First-principles data

## Cu₂Cd₂N (P4/mmm, tetragonal), at 3 GPa
PET-MAD-S 1.6 (machine-learned potential) results
volume: 14.5 Å³ per atom

## CdHgZn₂Se₄ (P3m1, trigonal), P3m1 order with 40% unlike pairs
PBEsol results
volume: 25.4 Å³ per atom

## W₅Nb (Cmmm, orthorhombic)
PET-OMat-S (machine-learned potential) results
volume: 16.5 Å³ per atom

## Mg₃SeTe₂ (Imm2, orthorhombic), +1.5% biaxial strain in the (010) plane
LDA results
volume: 30.2 Å³ per atom

## BiAsO₄ (bismuth orthoarsenate) (I4₁/a, tetragonal), +2% biaxial strain in the (001) plane
PBE results
volume: 13.4 Å³ per atom
experimental value: unstrained BiAsO4 (I41/a): volume 12.58 Å³/atom (diffraction)

## TiSi (titanium monosilicide) (Cmmm, orthorhombic), -1.5% biaxial strain in the (001) plane
LAK results
volume: 14.5 Å³ per atom

## Ba2CuTeO6 (I4/mmm)
PBEsol results
volume: 13.3 Å³ per atom
experimental value: Ba2CuTeO6 (I4/m): volume 13.50 Å³/atom (diffraction)

## L12 SnNi₃
PBE results
volume: 13.0 Å³ per atom
experimental value: volume 13.03 Å³/atom (diffraction)

## B2 NiTi
PBE results
volume: 13.6 Å³ per atom
experimental value: NiTi (P21/m): volume 13.70 Å³/atom (diffraction)

## CoNi₃O₄ (P2/m, monoclinic), -1.5% uniaxial strain along [100]
PET-OMat-S (machine-learned potential) results
volume: 9.5 Å³ per atom

## Ba3Ta2VO9 (P-3m1)
PBE+U results
volume: 14.1 Å³ per atom

## CdHgSTe (R3m, rhombohedral)
PBEsol results
volume: 29.7 Å³ per atom

## AgCuPdGe (F-43m)
PBEsol results
volume: 14.5 Å³ per atom

## Rb₃As₅O₉ (P31m, trigonal)
PBE results
volume: 22.4 Å³ per atom

## Cu₄In₃Sn (Pmm2, orthorhombic), -2.4% uniaxial strain along [001]
r²SCAN results
volume: 17.6 Å³ per atom

## SnSi₄C₅ (R3m, rhombohedral)
GFN1-xTB (tight binding) results
volume: 11.7 Å³ per atom

## Mn3Ni3AsP2 (P-6), -1.2% biaxial strain in the (0001) plane
PBEsol results
volume: 11.3 Å³ per atom

## gamma-InSe (R3m), +1.6% uniaxial strain along [11-20]
PET-OMat-S+D3(BJ) (machine-learned potential) results
volume: 29.5 Å³ per atom

## NdFeNi₄ (P-6m2, hexagonal)
MACE-MPA-0 (machine-learned potential) results
volume: 14.5 Å³ per atom

## Mg₂ZrTiO₆ (I4mm, tetragonal), at 5 GPa
LDA results
volume: 12.0 Å³ per atom

## Ag₂Cu₂PF (P4mm, tetragonal), at 10 GPa
SevenNet-l3i5 (machine-learned potential) results
volume: 13.4 Å³ per atom

## Ba₂PbHf₃O₉ (P4/mmm, tetragonal), +0.75% biaxial strain in the (110) plane
PBE results
volume: 14.8 Å³ per atom

## ZrSi (zirconium monosilicide) (Cmcm, orthorhombic)
MACE-MPA-0 (machine-learned potential) results
remark: doubtful: it relaxed to a cell whose proportions differ from the given one's by over 8%
volume: 20.1 Å³ per atom
experimental value: volume 17.49 Å³/atom (diffraction)

## cubic perovskite barium ruthenium trioxide
PBEsol results
remark: doubtful
volume: 12.5 Å³ per atom
experimental value: BaRuO3 (R-3m): volume 13.78 Å³/atom (diffraction)